## D03 triiron silicide, ferromagnetic
MS1 results
ΔH$_{f}$: -0.26 eV/atom
measured: Fe3Si (Fm-3m): formation enthalpy = -81 kJ/mol

## tetragonal Mn$_{5}$MoSi$_{2}$ in #115
RPA@r2SCAN results
remark: doubtful: it includes the strain energy of another functional's geometry
ΔH$_{f}$: -0.19 eV/atom

## 14H-carborundum
DFT (PBEsol) results
ΔH$_{f}$: -0.27 eV/atom
measured: SiC (cubic, beta, F-43m): formation enthalpy = -65.3 kJ/mol (298.15 K)

## tetragonal BaAl$_{2}$ZrO$_{6}$ in #123
r2SCAN meta-GGA results
ΔH$_{f}$: -3.22 eV/atom

## Mg2STe in R3m
SevenNet-l3i5 (machine-learned potential) results
ΔH$_{f}$: -1.09 eV/atom

## InGa6As7 in R3
HSE06 hybrid DFT results
ΔH$_{f}$: -0.44 eV/atom

## monoclinic Sn$_{2}$ZnO$_{3}$ in #11
vdW-DF-C09 results
remark: doubtful: it includes the strain energy of another functional's geometry
ΔH$_{f}$: -1.33 eV/atom

## tetragonal ZrCdAl$_{2}$ in #123
DFT-LDA results
ΔH$_{f}$: -0.43 eV/atom